First-principles data

CAM-B3LYP predicts that Zn$_{3}$InAlSe$_{3}$S$_{3}$ [P1, no. 1] has a calculated electronic band gap of 5.3 eV. When unstrained Se (P3121) is measured, the volume is 26.10 Å³/atom (diffraction). r2SCAN+rVV10 predicts that trigonal selenium [P3$_{1}$21, no. 152] (+3% isotropic strain within the (0001) plane) has a mean atomic volume of 28 Å^3/atom.